BEEF-vdW run on InNb₄Pd (space group P2/m, monoclinic) finished: volume = 18 Å³/atom
GGA-PBEsol run on CSnTa₂ (space group R-3m, rhombohedral) finished: volume = 16 Å³/atom
r2SCAN meta-GGA run on Br₄LiNaSr (space group Cm, monoclinic), pressurized to 3 GPa finished: volume = 27 Å³/atom
PET-OMat-S (machine-learned potential) run on zincblende BeS (space group F-43m, cubic), -3% biaxial strain parallel to (001) finished: volume = 14 Å³/atom
r2SCAN meta-GGA run on Re2GaC (space group P63/mmc) finished: volume = 12 Å³/atom
revTPSS run on rutile IrO₂, under uniaxial strain of -1% in the [100] direction finished: volume = 11 Å³/atom; vs expt.: unstrained IrO2 (P42/mnm): volume = 10.68 Å³/atom (diffraction)
HISS run on BaLa₂Mg₃ (space group P4/mmm, tetragonal) finished: volume = 35 Å³/atom
PET-OMat-S (machine-learned potential) run on NiPtTaZn (space group I-4m2, tetragonal) finished: volume = 14 Å³/atom